{"compound": "V₂Co₃Cu₃", "space_group": "No. 12", "system": "-4.5% uniaxial strain along [001]", "method": "PET-OMat-S (machine-learned potential)", "volume [Å³/atom]": 11.4}
{"compound": "MnCoAlSi", "space_group": "No. 216", "system": "+1.5% uniaxial strain along [111], other dimensions held", "method": "GGA-PBE", "remark": "without LO-TO splitting", "highest zone-center phonon [cm-1]": 361}
{"compound": "Fe₂Pt₃Mn₃", "space_group": "No. 115", "method": "GGA-PBE", "remark": "not the ground state", "formation energy [eV/atom]": -0.10}
{"compound": "rock-salt lithium hydride", "system": "-1% biaxial strain in the (001) plane", "experiment": "unstrained LiH (Fm-3m): static permittivity = 12.9", "method": "GGA-PBEsol", "static dielectric constant": 14.0}
{"compound": "L10 iron palladium", "system": "no spin", "method": "GGA-PBEsol", "volume [Å³/atom]": 12.3}
{"compound": "TaPt₂S₄Se₂", "space_group": "No. 164", "system": "on the lattice of TaSn2S4Se2", "method": "optB88-vdW", "density of states within about 0.2 eV of the Fermi level [states/eV per atom]": 0.305}
{"compound": "wurtzite gallium mononitride", "experiment": "band gap = 3.4 eV (2H)", "method": "GGA-PBE", "calculated smallest direct gap [eV]": 1.734}
{"compound": "PbSnNb₂O₆", "space_group": "No. 123", "system": "+1.6% biaxial strain in the (100) plane", "method": "GGA-PBEsol", "volume [Å³/atom]": 13.4}
{"compound": "Ba₂SrSn₃O₉", "space_group": "No. 65", "method": "MACE-MPA-0 (machine-learned potential)", "shear modulus (Hill average) [GPa]": 82.65, "Young's modulus (Hill average) [GPa]": 205.8, "Poisson's ratio (Hill average)": 0.245, "longitudinal speed of sound in a polycrystal [km/s]": 6.071, "transverse speed of sound in a polycrystal [km/s]": 3.529, "elastic Debye temperature [K]": 479.3}
{"compound": "Ge₂ZrSnO₆", "space_group": "No. 123", "method": "GGA-PBEsol", "remark": "doubtful", "hole mass (harmonic mean over directions) [m_e]": 1.502}
{"compound": "Sr₂PtSeO₆", "space_group": "No. 12", "method": "GGA-PBEsol", "volume [Å³/atom]": 14.8}
{"compound": "Mg₂ZrTiO₆", "space_group": "No. 25", "method": "GGA-PBEsol", "volume [Å³/atom]": 13.1}
{"compound": "Fe₉PtSn₂", "space_group": "No. 65", "system": "+1.2% uniaxial strain along [100]", "method": "MACE-MPA-0 (machine-learned potential)", "energy relative to the unstrained cell [meV/atom]": 0.975, "uniaxial stress, positive in tension [GPa]": 1.862}
{"compound": "ordered WS₁.₇₅Se₀.₂₅", "space_group": "No. 156", "system": "-3% uniaxial strain along [11-20], other dimensions held", "method": "optB88-vdW", "hole mass (harmonic mean over directions) [m_e]": 1.012}
{"compound": "Au3Cu4", "space_group": "Imm2", "system": "-2% biaxial strain in the (001) plane", "method": "GGA-PBEsol", "lattice constant a [Å]": 2.713, "lattice constant b [Å]": 3.404, "lattice constant c [Å]": 20.79, "density [g/cm³]": 14.62, "mean distance to the nearest neighbour [Å]": 2.581, "shortest distance from Cu to its first shell of neighbours [Å]": 2.494}
{"compound": "SrGeTeS6", "space_group": "P-31c", "method": "PET-OMAD-S (machine-learned potential)", "bulk modulus [GPa]": 49}
{"compound": "Sn₃S₂Se₄", "space_group": "No. 164", "system": "P-3m1 order with 17% unlike pairs", "method": "DFT-LDA", "remark": "doubtful: it includes the strain energy of another functional's geometry", "energy relative to the P3m1 order [meV/atom]": -2.036}
{"compound": "BP", "space_group": "P-6m2", "method": "r²SCAN", "density of states within about 0.2 eV of the Fermi level [states/eV per atom]": 0.278, "mean Fermi velocity [10⁵ m/s]": 16.16, "energy relative to the wurtzite structure [meV/atom]": 1464}
{"compound": "C16 Zr₂Rh", "method": "GGA-PBEsol", "density of states within about 0.2 eV of the Fermi level [states/eV per atom]": 1.365}
{"compound": "Co₃PtSi₄", "space_group": "No. 146", "system": "at 4 GPa", "method": "GGA-PBE", "density of states within about 0.2 eV of the Fermi level [states/eV per atom]": 0.443}
{"compound": "Ba2PbSnO6", "space_group": "P4/mmm", "system": "+1.5% biaxial strain in the (001) plane", "method": "PET-OMAD-S (machine-learned potential)", "volume [Å³/atom]": 15.3}
{"compound": "lanthanum lutetium oxide", "space_group": "No. 156", "method": "GGA-PBE", "elastic constant C11 [GPa]": 204.7, "elastic constant C12 [GPa]": 137.8, "elastic constant C13 [GPa]": 75.23, "elastic constant C33 [GPa]": 138.0, "elastic constant C44 [GPa]": 61.95}
{"compound": "ThCr2Si2-type LaCo₂P₂", "space_group": "No. 139", "system": "on the lattice of SrCo2P2", "experiment": "unstrained LaCo2P2 (tetragonal, I4/mmm): ordered moment = 0.4 μB (for Co)", "method": "GGA-PBEsol", "density of states within about 0.2 eV of the Fermi level [states/eV per atom]": 0.758, "spin polarisation near the Fermi level [%]": 30.99, "largest spin moment on one atom [μB]": 0.313}
{"compound": "ordered HfS₀.₅Se₁.₅", "space_group": "No. 156", "experiment": "HfS0.5Se1.5 (alloy, P-3m1): band gap = 1.35 eV (300 K, optical absorption edge)", "method": "r2SCAN+rVV10", "calculated smallest direct gap [eV]": 1.552}
{"compound": "Pb₂HfZrO₆", "space_group": "No. 123", "method": "GGA-PBE", "formation energy [eV/atom]": -2.51}
{"compound": "MgSnN2", "space_group": "P3m1", "method": "revPBE", "bulk modulus [GPa]": 104}
{"compound": "Pb2PTaO6", "space_group": "Amm2", "method": "r²SCAN", "calculated band gap [eV]": 1.60}
{"compound": "CoNiSi₂", "space_group": "No. 123", "system": "-3.6% biaxial strain in the (100) plane", "method": "GGA-PBE", "volume [Å³/atom]": 10.9}
{"compound": "ordered Mg₀.₂₅Zn₀.₇₅O", "space_group": "No. 156", "system": "+1.2% biaxial strain in the (0001) plane", "method": "GGA-PBE", "remark": "doubtful", "static dielectric constant": 9.4}
{"compound": "In₂Al₂NAs₃", "space_group": "No. 6", "system": "+2.4% uniaxial strain along [100]", "method": "SevenNet-0 (machine-learned potential)", "volume [Å³/atom]": 21.7}
{"compound": "lanthanum scandium oxide", "space_group": "No. 156", "experiment": "LaScO3 (Pnma): band gap = 6.0 eV (onset of optical conductivity)", "method": "PW91+U", "calculated smallest direct gap [eV]": 3.807}
{"compound": "ordered Ga₀.₂Al₀.₈P", "space_group": "No. 160", "method": "GGA-PBEsol", "transverse speed of sound in a polycrystal [km/s]": 4.166, "elastic Debye temperature [K]": 505.2}